{"formula": "HgCd₃SeTe₃", "sg": "Cm, no. 8", "xc": "PET-OMAD-S+D3(BJ) (machine-learned potential)", "volume [Å³ per atom]": 31.6}
{"formula": "La₂Y₂In₂O", "sg": "I4/mmm, no. 139", "xc": "MACE-MPA-0 (machine-learned potential)", "volume [Å³ per atom]": 27.0}
{"formula": "KAlS₂", "sg": "C2, no. 5", "xc": "PET-MAD-S 1.6 (machine-learned potential)", "volume [Å³ per atom]": 30.3}
{"formula": "Hf₆NiBi₂", "sg": "P6̄2m, no. 189", "xc": "r²SCAN+rVV10", "volume [Å³ per atom]": 21.1}
{"formula": "C₄O₂S₄", "sg": "P2₁/c, no. 14", "case": "at 0.5 GPa", "xc": "PET-OMat-S+D3(BJ) (machine-learned potential)", "volume [Å³ per atom]": 16.7, "experiment": "C4O2S4 (P21/c) at ambient pressure: volume 17.27 Å³/atom (293 K, diffraction)"}
{"formula": "SnPbGe₃Si", "sg": "Cc, no. 9", "xc": "PBEsol", "remark": "doubtful: it relaxed to a cell whose proportions differ from the given one's by over 8%", "volume [Å³ per atom]": 26.8}
{"formula": "Ta6MoW4Ir", "sg": "Imm2", "xc": "PBEsol", "volume [Å³ per atom]": 16.3}
{"formula": "PuRh₃", "sg": "Pm3̄m, no. 221", "xc": "r²SCAN", "volume [Å³ per atom]": 15.6, "experiment": "volume 16.11 Å³/atom (diffraction)"}